Ca4PBr5 in P2_1/m, monoclinic by r²SCAN+rVV10 → volume 30 Å³/atom
Ba3ZnO4 in I-43d by r2SCAN → energy of formation -2.4 eV/atom
Ga3Ba2TlTe2Se6 in P2/m, monoclinic by r2SCAN → energy of formation -1.1 eV/atom
Al9Mg7Sr2BaCsN16 in P1, triclinic by r2SCAN → energy of formation -1.2 eV/atom
Al3BaLiN4 in I4/m, tetragonal by an estimate of Ce³⁺'s light (r²SCAN+U ΔSCF and a learned potential's force constants) → estimated Stokes shift of Ce³⁺ 0.10 eV, estimated width of each of Ce³⁺'s two emission bands at 300 K 132 meV
Na22Ge4S9 in P1 by r2SCAN → density 2.03 g/cm³, energy above competing phases 75 meV/atom, cohesive energy 2.84 eV/atom
KNa3GeNb2TeO12 in R3 by r2SCAN → net moment 0.0 μB/atom
TlB3O5 in P212121 by DD-r²SCANH with spin-orbit coupling → calculated band gap 6.5 eV